## HfPtNiGa [No. 187]
HSE06 results
remark: without LO-TO splitting
top optical phonon: 238 cm⁻¹

## Pt2Al3 [No. 139]
PET-MAD-S 1.6 (machine-learned potential) results
remark: without LO-TO splitting
top optical phonon: 429 cm⁻¹

## Li2CdSiSe4 [No. 82]
PET-OMat-S (machine-learned potential) results
remark: without LO-TO splitting
top optical phonon: 396 cm⁻¹

## Ca2SnGeSe4 [P2/m], -2.25% biaxial strain in the (001) plane, other dimensions held
PBEsol results
remark: without LO-TO splitting
top optical phonon: 235 cm⁻¹

## 4H-Ge, +3.6% biaxial strain in the (11-20) plane, other dimensions held
PBEsol results
remark: without LO-TO splitting
top optical phonon: 263 cm⁻¹
lab value: unstrained Ge (diamond, Fd-3m): highest zone-centre phonon 300.7 cm⁻¹ (single crystal, 298 K, Raman scattering)

## CsNaZnS2 [No. 119]
LDA+U results
remark: without LO-TO splitting
top optical phonon: 360 cm⁻¹

## Sc3NiAl5 [No. 189]
SevenNet-0 (machine-learned potential) results
remark: without LO-TO splitting
top optical phonon: 349 cm⁻¹

## InMnO3 [No. 194], at 3 GPa
PBEsol results
remark: without LO-TO splitting
top optical phonon: 700 cm⁻¹
lab value: InMnO3 (hexagonal ferroelectric P6_3cm, P63cm) at ambient pressure: highest zone-centre phonon 680 cm⁻¹ (10 K, polarised Raman spectroscopy)

## NaBHfO4 [No. 82]
MACE-MPA-0 (machine-learned potential) results
remark: without LO-TO splitting
top optical phonon: 875 cm⁻¹

## Si3C [Imm2], -3% biaxial strain in the (001) plane
Tersoff (force field) results
remark: without LO-TO splitting
top optical phonon: 1401 cm⁻¹

## Ba2CoO3 [Immm]
rigid-ion Morse (force field) results
remark: doubtful: it relaxed to a cell whose proportions differ from the given one's by over 8%; without LO-TO splitting
top optical phonon: 504 cm⁻¹

## B3N2P [No. 119], at 9 GPa
PET-MAD-S 1.6 (machine-learned potential) results
remark: without LO-TO splitting
top optical phonon: 1083 cm⁻¹

## BaSr3SbBr5 [Imm2]
r2SCAN results
remark: without LO-TO splitting
top optical phonon: 148 cm⁻¹

## Zr2CoNi [No. 11]
PBEsol results
remark: without LO-TO splitting
top optical phonon: 223 cm⁻¹

## LaCuAl2Ga [I4mm]
LDA results
remark: without LO-TO splitting
top optical phonon: 303 cm⁻¹

## Sc2O3 [No. 12]
HSE06 results
remark: without LO-TO splitting
top optical phonon: 684 cm⁻¹
lab value: Sc2O3 (Ia-3): highest zone-centre phonon 669 cm⁻¹ (powder, Raman)

## CuSc4AlTe8 [No. 111]
PET-OMat-S (machine-learned potential) results
remark: without LO-TO splitting
top optical phonon: 294 cm⁻¹

## BaS2 [No. 71]
GAM results
remark: without LO-TO splitting
top optical phonon: 534 cm⁻¹
lab value: BaS2 (C2/c): highest zone-centre phonon 474 cm⁻¹ (nanostructure, Raman)

## Hf3Ti2In [No. 65]
PBEsol results
remark: without LO-TO splitting
top optical phonon: 220 cm⁻¹

## Co5Al4Ge [No. 123], +1% uniaxial strain along [001], other dimensions held
PBEsol results
remark: without LO-TO splitting
top optical phonon: 397 cm⁻¹

## TiCu3 [No. 225], on the lattice of VCu3
MACE-MPA-0 (machine-learned potential) results
remark: without LO-TO splitting
top optical phonon: 265 cm⁻¹

## Zn2Ga2O5 [No. 160]
r²SCAN+D4 results
remark: without LO-TO splitting
top optical phonon: 694 cm⁻¹

## WPdPt [No. 63]
r2SCAN results
remark: without LO-TO splitting
top optical phonon: 233 cm⁻¹

## Be3Hg2ZnS6 [P3m1], -3.6% biaxial strain in the (0001) plane, other dimensions held
PBEsol results
remark: without LO-TO splitting
top optical phonon: 671 cm⁻¹

## BaCaZnSb2 [No. 36]
SevenNet-0 (machine-learned potential) results
remark: without LO-TO splitting
top optical phonon: 156 cm⁻¹

## Au2HgGeTe4 [No. 121], +1% uniaxial strain along [100]
PBEsol results
remark: without LO-TO splitting
top optical phonon: 201 cm⁻¹

## Ga3AlAs2Sb2 [No. 25], +1.6% biaxial strain in the (100) plane
PBEsol results
remark: without LO-TO splitting
top optical phonon: 339 cm⁻¹

## 2H-MoTe2 [No. 194]
vdW-DF-cx results
remark: without LO-TO splitting
top optical phonon: 292 cm⁻¹
lab value: highest zone-centre phonon 290 cm⁻¹ (micro-Raman)

## chalcopyrite CuGaS2, -3% uniaxial strain along [110], other dimensions held
HSE06 results
remark: without LO-TO splitting
top optical phonon: 380 cm⁻¹
lab value: unstrained CuGaS2 (chalcopyrite, I-42d): highest zone-centre phonon 372 cm⁻¹ (Raman spectroscopy)

## Zr6PtSb2 [P-62m], +3.6% biaxial strain in the (11-20) plane
PBEsol results
remark: without LO-TO splitting
top optical phonon: 218 cm⁻¹

## KTaO3 [No. 221]
PBEsol results
remark: without LO-TO splitting
top optical phonon: 533 cm⁻¹
lab value: highest zone-centre phonon 543 cm⁻¹ (powder, 300 K, infrared reflectivity)

## MnGa2 [No. 123]
PBEsol results
remark: without LO-TO splitting
top optical phonon: 315 cm⁻¹